Simulation summary

Within SOGGA, zirconium titanium vanadium nitride (ZrTi2VN4) (#160) is found to have a theoretical band-gap energy of 0.00 eV. TiRhPdCu (Pmmm) (on the lattice of ZrRhPdCu) was studied in SCAN+rVV10, where its theoretical band-gap energy equals 0.00 eV. lanthanum telluride (La5Te) (#123) (using the Y5Te cell parameters) was studied in HISS, where its theoretical band-gap energy equals 0.00 eV. LaGe (P21/m) was studied in DFT-HSE06, where its theoretical band-gap energy equals 0.00 eV. In experiments on LaGe (Pnma), the band gap is 0 eV (metallic, no gap). orthorhombic KNbO3 (applied [001]–[100] shear of +3.38%) was studied in HISS, where its theoretical band-gap energy equals 4.23 eV. MgGa2GeN4 (I-42m) (-0.5% uniaxial strain along [001]) was studied in DFT-PBEsol, where its theoretical band-gap energy equals 2.11 eV. Within PBEsol+DMFT, ZnLaRu2Ge2 (P4mm) is found to have a theoretical band-gap energy of 0.00 eV. Within HSE06+D3, Bi4P2S3 (#164) (using the Bi4As2S3 cell parameters) is found to have a theoretical band-gap energy of 1.05 eV. Within TM, MgYAuGa (F-43m) is found to have a theoretical band-gap energy of 0.00 eV. Ca3Zn2Ga (P4/mmm) (+1% biaxial strain in the (100) plane) was studied in DFT-HSE06, where its theoretical band-gap energy equals 0.00 eV. SrZnAgSn2 (I-4m2) was studied in DFT-r2SCAN, where its theoretical band-gap energy equals 0.00 eV. Within DFT-HSE06, rocksalt BaS (#225) is found to have a theoretical band-gap energy of 3.14 eV. When it is measured, the band gap is 3.78 eV (rock salt, indirect). Within DFT-HSE06, NiRhCu8 intermetallic (#10) is found to have a theoretical band-gap energy of 0.00 eV. Within DFT-HSE06, In2SiSTe2 (#156) is found to have a theoretical band-gap energy of 0.00 eV. ordered In2S2Te0.5Se0.5 (#44) was studied in DD-r²SCANH, where its theoretical band-gap energy equals 3.07 eV. Within DFT-PBEsol, vanadium boride (V3B4) (#71) (using the Mo3B4 cell parameters) is found to have a theoretical band-gap energy of 0.00 eV. sodium gallium lead oxide (NaGaPbO4) (#82) was studied in DD-r²SCANH, where its theoretical band-gap energy equals 3.98 eV. Within rev-vdW-DF2, CdI2-type HfS2 (+1.5% (0001) biaxial strain, out-of-plane dimension fixed) is found to have a theoretical band-gap energy of 1.01 eV. When HfS2 (P-3m1) is measured, the band gap is 1.96 eV (n-type). Ag5Al (P4/mmm) (-0.75% uniaxial strain along [100]) was studied in DFT-HSE06, where its theoretical band-gap energy equals 0.00 eV. Within GAM, SrZnPt2Sn (I-4m2) is found to have a theoretical band-gap energy of 0.00 eV. Within DFT-PBEsol, V2Ir3 intermetallic (#139) is found to have a theoretical band-gap energy of 0.00 eV. ordered Zr1.5Hf0.5N (#38) (using the Zr3TiN2 cell parameters) was studied in DFT-PBEsol, where its theoretical band-gap energy equals 0.00 eV. ordered Hf0.5Zr0.5SeTe (#8) (biaxially strained by -3% in the (100) plane) was studied in rVV10, where its theoretical band-gap energy equals 0.00 eV. Within evGW0@r²SCAN, Pb3PtS7Te (#160) is found to have a theoretical band-gap energy of 1.30 eV. Within rVV10, Bi4Sb2S3 (P-3m1) (+0.75% biaxial strain in the (0001) plane) is found to have a theoretical band-gap energy of 0.33 eV. Within SCAN+rVV10, silver phosphide (AgP2) (#14) (biaxially strained by +2% in the (100) plane) is found to have a theoretical band-gap energy of 0.97 eV. Within HISS, indium silver sulfide (In5AgS8) (#216) is found to have a theoretical band-gap energy of 1.60 eV. As measured, In5AgS8 (alloy, Fd-3m) has a band gap of 1.79 eV (300 K, optical absorption edge). Within revPBE0, Ag2ZnSiO4 (#7) (biaxially strained by +3% in the (001) plane) is found to have a theoretical band-gap energy of 2.99 eV. Within HISS, tin titanium platinum selenide (SnTiPtSe6) (#146) is found to have a theoretical band-gap energy of 1.08 eV. YPtZnAl2 (I4mm) was studied in DFT-PBEsol, where its theoretical band-gap energy equals 0.00 eV. Within RS-DDH, Te2O3F2 (#2) is found to have a theoretical band-gap energy of 5.44 eV. Within DFT-HSE06, indium sulfide (In2S3) (#44) (uniaxial strain ε = -1% along [100]) is found to have a theoretical band-gap energy of 1.89 eV. As measured, unstrained In2S3 (β, I41/amd) has a band gap of 2.0 eV (direct).